Simulation summary

[PBEsol] HfMoAs2 (Imm2), Se substituting for As (next to 2 Hf and 4 Mo), 1 in 18 (remark: doubtful: the average over energy may be far from the value at the Fermi level itself, and can even change the other way): density of states within about 0.4 eV of the Fermi level = 0.281 states/eV per atom
[r2SCAN] PtCuAsS2 (Cmc21, No. 36) (remark: doubtful: the average over energy may be far from the value at the Fermi level itself, and can even change the other way): density of states within about 0.4 eV of the Fermi level = 0.181 states/eV per atom
[r2SCAN] SnHfGe2O8 (P2, No. 3): formation energy = -2.30 eV per atom
[PBE] ordered SnS0.2Se0.8(11-20) (R-3m, No. 166), thickness t = 8.4 Å: ionization energy = 4.49 eV
[PBEsol] diamond cubic silicon(001) (Fd-3m, No. 227), hydrogen-terminated film, 13.6 Å thick: ionization energy = 4.90 eV
[PBE+rVV10L] TiP-type zirconium monoarsenide (P63/mmc, No. 194), neutral Zr monovacancy, 32-atom simulation cell, As-rich chemical potentials (remark: doubtful: it includes the strain energy of another functional's geometry): formation energy = 0.68 eV
[r2SCAN] NaZnH3 (Pm-3m, No. 221): volume = 9.6 Å³ per atom
[PET-OMat-S+D3(BJ) (machine-learned potential)] Ag3ClBr2 (P-3m1, No. 164), Zn substituting for Ag (next to 3 Br and 3 Cl), sublattice concentration 1/12: substitution energy = 0.07 eV
[PBE] D022 titanium trialuminide: density of states within about 0.2 eV of the Fermi level = 0.418 states/eV per atom, mean Fermi velocity = 4.736 10⁵ m/s
[PBEsol] ZrTiN2 (R-3m), neutral Zr-on-Ti antisite, 28-atom cell: density of states within about 0.4 eV of the Fermi level = 0.383 states/eV per atom
[vdW-DF] 3R-WS2 (R3m), sheet, 1 layer: electron affinity = 4.16 eV
[PBE] LiNbO3-type lithium tantalate: volume = 10.8 Å³ per atom; vs observed: volume = 10.56 Å³/atom (diffraction)
[HSE06@PBE] MgCdSSe(11-20) (P3m1, No. 156), thickness t = 8.3 Å: ionization energy = 6.89 eV
[HSE06@PBE] alpha-LiSiNO, neutral N monovacancy, 32 atoms per supercell: theoretical widest gap near the Fermi level = 2.302 eV, theoretical gap between filled and empty levels = 1.635 eV, net spin moment of the cell = 1 μB, largest spin moment on one atom = 0.172 μB
[PBE] Si3Ge2C3(110) (Fmm2, No. 42), thickness t = 7.1 Å: work function = 4.75 eV
[PBE] Ga12Te9Se2S (P31m, No. 157) (remark: doubtful: it includes the strain energy of another functional's geometry): energy of mixing from Ga4Te3Se and Ga4Te3S in the P3m1 structure = -1.055 meV/atom